Calculated properties

At the HSE06@PBE level, willemite-II silicon nitride (+1% uniaxial strain along [111]) shows a theoretical energy band gap of 5.51 eV. In experiments on unstrained Si3N4 (amorphous), the band gap is 5.0 eV (approximate value). According to PET-OMat-S (machine-learned potential), tetragonal BaLi2SnSe4 (I-42m) has a GH of 14.48 GPa, an isotropic Young's modulus in the Voigt–Reuss–Hill (VRH) scheme of 37.43 GPa, a ν_VRH of 0.292, a polycrystalline longitudinal sound velocity of 3.367 km/s, a transverse elastic wave velocity in the polycrystal of 1.824 km/s and a θD from elastic constants of 199.7 K. According to PBE+U, monoclinic Cs3CrGe2O7 (C2/c) has a lattice parameter a of 9.569 Å, a length of lattice vector b of 18.71 Å, a c lattice constant of 7.691 Å and a conventional unit cell angle β of 126.2 °. At the PBEsol level, KAlO2 (Fd-3m) shows a lowest zone-centre optic mode frequency (negative when imaginary) of -178.0 1/cm and an orientationally averaged electronic relative permittivity εr,∞ of 2.653. At the PBE level, monoclinic sodium ferrite (NaFeO2) (C2/m) (-1% biaxial strain in the (100) plane) shows a lattice parameter a of 5.401 Å, a length of lattice vector b of 2.983 Å, a c lattice constant of 5.607 Å, a mass per unit volume of 4.294 g cm⁻³, a mean nearest-neighbor separation of 2.118 Å and a minimum distance from Na to its nearest neighbors of 2.375 Å. Measurements on unstrained NaFeO2 (phase not stated) find a density of 4.05 g/cm³. At the r2SCAN level, trigonal TiMoN2 (P3m1) shows a density of states within about 0.2 eV of the Fermi energy of 0.397 states/eV per atom and a mean Fermi speed of 2.543 10⁵ m/s. At the rev-vdW-DF2 level, tetragonal K3BaSe2Cl (P4/mmm) shows a GH of 11.19 GPa, an isotropic Young's modulus in the Voigt–Reuss–Hill (VRH) scheme of 28.37 GPa, an elastic constant C11 of 48.58 GPa, an elastic constant C12 of 6.93 GPa and an elastic constant C13 of 3.99 GPa. At the GLLB-SC level, Sn4SSe3 (Pm) shows a directionally averaged hole effective mass (harmonic mean) of 0.390 mₑ. According to GFN1-xTB (tight binding), wurtzite gallium nitride (+2% uniaxial strain along [1-100], other dimensions held) has an E_strained − E_unstrained of 2.779 meV/atom and a σ (uniaxial, tension positive) of 3.368 GPa. At the PBE+U level, monoclinic LaSm3Fe4O12 (Pm) shows a lattice parameter a of 5.461 Å, a length of lattice vector b of 7.818 Å, a c lattice constant of 5.667 Å and a conventional unit cell angle β of 90.10 °. According to MACE-MPA-0 (machine-learned potential), rhombohedral Cu2CdMnCl6 (R3) (remark: doubtful: it relaxed to a cell whose proportions differ from the given one's by over 8%; without LO-TO splitting) has a highest phonon wavenumber at q = 0 (without LO–TO splitting) of 247 1/cm. According to PBEsol, hexagonal AuTlGe (P6_3mc) has a density of states within about 0.2 eV of the Fermi energy of 0.437 states/eV per atom. At the PBEsol level, monoclinic chromium(II,III) fluoride (Cr2F5) (C2/c) shows a maximum local spin moment of 3.642 μB. In experiments on it, the ordered moment is 2.66 μB (for Cr, 2 K, neutron powder diffraction). At the PBE level, double perovskite barium magnesium tungstate (Fm-3m) (-4.5% uniaxial strain along [001]) shows an E_strained − E_unstrained of 15.47 meV/atom and a σ (uniaxial, tension positive) of -8.512 GPa. According to PBEsol, trigonal PbSn2C3 (P3m1) has a bulk modulus of 117 GPa. At the PBEsol level, LaMn4In8 (I4/mmm) shows a density of states within about 0.4 eV of the Fermi energy of 0.675 states/eV per atom, a degree of spin polarisation around EF of -36.22 % and a maximum local spin moment of 2.716 μB.